DFT results

BiPm3O6 [Ia-3]; r²SCAN; volume 16.8 Å³ per atom
As2Te2Se [R-3m]; rev-vdW-DF2; volume 26.7 Å³ per atom
CuPt2 [P-3m1]; r²SCAN; volume 14.2 Å³ per atom
LiMgScTeO6 [R3]; r²SCAN; volume 10.8 Å³ per atom
forsterite (Mg2SiO4) [Pnma]; r²SCAN; volume 10.3 Å³ per atom; vs expt.: volume = 10.37 Å³/atom (295 K, diffraction)
LiNaSb2Se4 [Imma]; r2SCAN+rVV10; volume 24.1 Å³ per atom
Ag3VO4 [I-42m]; r²SCAN; volume 15.2 Å³ per atom; vs expt.: Ag3VO4 (C2/c): volume = 14.55 Å³/atom (153 K, diffraction)
Pt8Pb [P-3m1], no spin; r²SCAN; volume 16.1 Å³ per atom